Calculated properties

We ran r²SCAN on a (11-20) slab of trigonal As3GaIn2 (No. 156) (film thickness 6.3 Å) and found that its electron affinity is 4.55 eV.

We ran GGA-PBE on the (111) surface of fluorite CdF2 (Fm-3m) (15.8 Å film) and found that its computed band gap is 3.04 eV. In the lab, bulk CdF2 (Fm-3m) shows a band gap of 7.8 eV (an indirect gap, at an unstated temperature).

When a (11-20) slab of rhombohedral ordered In0.4Ga0.4Al0.2P (No. 160) (film thickness 8.0 Å) is calculated with GGA-PBE, the surface energy is 0.62 J/m2.

When an ultrathin sheet of ordered TiS0.5Te0.5Se is calculated with GGA-PBE (remark: doubtful), the work function is 5.15 eV.